First-principles data

We ran N12 on AlGa2NP2 (Imm2) ((001) in-plane biaxial strain of -3%) and found that its volume per atom is 15.8 A^3/atom.
Experiment gives unstrained PbO2 (P42/mnm) a volume of 13.88 Å³/atom (diffraction). When PbO2 (I4/m) (-3% uniaxial strain along [110]) is calculated with DFT-r2SCAN, the volume per atom is 17.4 A^3/atom.
When SnHf2S4Se2 (P3m1) is calculated with HSE06+D3(BJ), the volume per atom is 22.3 A^3/atom.
We ran PET-OMat-S (machine-learned potential) on ZnMgS2 (P-4m2) ((001) in-plane biaxial strain of -1%) and found that its volume per atom is 21.5 A^3/atom.
We ran DFT-HSE06 on Cu2MgSiTe3Se (Cm) and found that its volume per atom is 26.5 A^3/atom.
When TaIn2AsO8 (Cmmm) is calculated with AM05, the volume per atom is 11.8 A^3/atom.
When Rb2SrIn (P4/mmm) is calculated with DFT-r2SCAN, the volume per atom is 57.0 A^3/atom.
We ran DFT-PBEsol on AlDyO3 (R-3c) and found that its volume per atom is 10.1 A^3/atom.
When ZnBe3Se3Te (Pm) is calculated with DFT-PBEsol, the volume per atom is 19.5 A^3/atom.
We ran r²SCAN+D4 on Ba3Na3P2Sb (P-62m) and found that its volume per atom is 30.2 A^3/atom.
When Al5Cu (C2/m) is calculated with HSE12s, the volume per atom is 15.6 A^3/atom.
We ran r²SCAN+D4 on SrCaNBr (P63mc) and found that its volume per atom is 22.2 A^3/atom.